| Compound | Symmetry | System | Method | Result | measured |
|---|---|---|---|---|---|
| cubic CN3Ti4 | Pm-3m | - | r²SCAN with the coupling to phonons | electronic specific heat coefficient γ calculated with r2SCAN 10.71 mJ/(mol K²) | - |
| monoclinic Ca3Ge2P4 | P21/c | - | r²SCAN | bulk modulus 58 GPa | - |
| tetragonal Ge2InPt7 | I4/mmm | - | PBEsol | logarithmic average phonon frequency ω_log 9.8 meV; product λ⟨ω²⟩ of EPC constant and mean square phonon frequency 53 meV² | - |
| Bi2OSe2 | P4/nmm | - | AMSET without the carriers' screening of phonons (r²SCAN's bands fitted to HSE06's, with spin-orbit coupling) | μh (AMSET, 600 K) 55 cm²/Vs; p-type PF_max (AMSET, 600 K) 16.2 μW/(cm K²); AMSET-predicted Seebeck coefficient α at nh = 10¹⁹ cm⁻³ and T = 600 K 303 uV/K; peak p-type ZT at 600 K with an assumed lattice thermal conductivity 0.68; second-best-axis μp at 600 K computed with AMSET 82 cm²/Vs; polar optical phonon scattering rate of holes in the pure crystal at 600 K 147.6 per ps | - |
| D022-Ga3Ti | - | - | r²SCAN | volume 15 Å³/atom | volume = 15.67 Å³/atom (diffraction) |
| tetragonal FNb4O5Tl | P4/mmm | - | r²SCAN | ΔEf -2.3 eV per atom | - |
| famatinite Cu3S4Sb | - | (112) surface | r²SCAN | surface energy σ 0.3 J/m² | - |
| trigonal AuPdTl2 | P-3m1 | - | the Boltzmann equation for a metal (r²SCAN, scaled by Ziman's formula, with PBEsol's spin-orbit correction) | phonon-limited resistivity at 77 K from the Ziman formula (r2SCAN, including any spin-orbit correction) 2.88 μΩ-cm | - |
| MnNi15Ge4 | P4/mmm | - | r²SCAN | volume 11 Å³/atom | - |
| cubic Ga4Ir4Sr3 | I-43m | - | isotropic Eliashberg theory in PBEsol, with spin-orbit coupling | Tc obtained from the isotropic Eliashberg equations with spin–orbit coupling (SOC) 1.0 K | - |
| antifluorite rubidium sulfide | Fm-3m | - | r²SCAN | bulk modulus 18 GPa | - |
| CaZr2Ir2 | I4/mmm | (105) surface | r²SCAN | surface energy σ 1.5 J/m² | - |